{"formula": "F_O in a-InGaZnO4", "case": "four-coordinate oxygen site, bonds before substitution 1.92, 1.95 and 2.22 Å to Zn and 2.09 Å to In, εF at the CBM, ½F2 and ½O2 as references", "xc": "HISS", "remark": "a learned potential made the glass; not checked against measurements; one site in one model", "formation energy of the defect in the +1 charge state [eV]": -0.81}
{"formula": "amorphous In-Ga-Zn oxide (In:Ga:Zn = 2:1:2)", "case": "Zn atom (bonded to 4 O; 3.77 Å from the defect) at an O vacancy (charge 0; the missing O was bonded to 3 In and 1 Ga; nearest metals Ga at 1.6 Å, In at 1.9 Å, In at 2.4 Å, In at 2.4 Å and Ga at 3.5 Å)", "xc": "DFT-r2SCAN", "remark": "such values missed their lab check; a learned potential made the glass", "C_Q(⁶⁷Zn) [MHz]": 18.4, "quadrupolar asymmetry parameter ηQ": 0.47}
{"formula": "clean (110) surface of tungsten", "case": "reaction Mo(MeCp)(CO)2(NO) → O* + C8H7MoNO2* (Mo(MeCp)(CO)2(NO) = dicarbonyl(methylcyclopentadienyl)(nitrosyl)molybdenum) at a full inhibitor layer of aniline (bound by aniline → C6H6N* + ½ H2; 2.0 per nm²), 1.48 nm² slab cell, gas phase at 10 Pa", "xc": "transition-state theory on optB88-vdW//r²SCAN+rVV10", "remark": "not checked against measurements; an upper limit; with estimated vibrations", "log10(net TOF / s⁻¹) at 150 °C, without competing reactions": 4.2, "log10(net TOF / s⁻¹) at 250 °C, without competing reactions": 4.2, "log10(net TOF / s⁻¹) at 350 °C, without competing reactions": 4.1}
{"formula": "surface reaction HCl(ads) → Cl(ads) + H(ads) on Si-terminated t-WSi2(112), t = tetragonal", "xc": "r²SCAN+rVV10//rev-vdW-DF2", "remark": "the same calculation in rev-vdW-DF2 missed its lab check", "forward barrier Ea,fwd, referenced to the adsorbed reactant [eV]": 0.22, "ETS − E(gas-phase reactant) [eV]": -0.07}
{"formula": "amorphous 1:1:2 indium-gallium-zinc oxide", "case": "Zn atom (bonded to 4 O; 3.35 Å from the defect) at an O vacancy (charge +2; the missing O was bonded to 2 Ga and 1 Zn; nearest metals Ga at 1.7 Å, Zn at 1.9 Å, Ga at 1.9 Å, Zn at 3.3 Å and In at 3.3 Å)", "xc": "LAK on r²SCAN geometries", "remark": "such values missed their lab check; a learned potential made the glass; the structure isn't a minimum in HSE06; includes a lasting rearrangement of the glass", "C_Q(⁶⁷Zn) [MHz]": 30.2}
{"formula": "pristine (100) facet of Cu", "case": "ordered monolayer of the carboxylic acid C11H5F17O2 (R-COOH → RCOO* + ½ H2, R = 1H,1H,2H,2H-perfluorodecyl), 3.16 × 10¹⁴ molecules/cm², 1 per cell", "xc": "rev-vdW-DF2", "remark": "not checked against measurements", "average reaction energy per adsorbate (uncoated surface and gas as reference, negative = favourable) [eV]": -1.43, "SAM formation energy per area vs the unfunctionalized surface and gas-phase precursor (favorable when negative) [eV/nm²]": -4.5, "work function Φ of the uncoated substrate [eV]": 4.81}
{"formula": "hexagonal graphite (carbon)", "xc": "rev-vdW-DF2", "V/N [Å³ per atom]": 8.8, "measured": "volume 8.82 Å³/atom (diffraction)"}
{"formula": "the aqueous conversion of [Ce(HO2)3(H2O)3] (roughly tricapped trigonal prismatic, doublet, ligand bound by 3 O and 3 OH, protonated at coordinated O ×3) to [Ce(HO2)3(H2O)2] (dodecahedral, doublet, ligand bound by 3 O and 3 OH, protonated at coordinated O ×3)", "case": "balanced by liquid water; ligand, in any protonation state: peroxide", "xc": "PBE0-D3(BJ)/SMD//B3LYP-D4 with no outer waters", "remark": "not checked against measurements", "ΔG° at 25 °C [kJ/mol]": -7.2}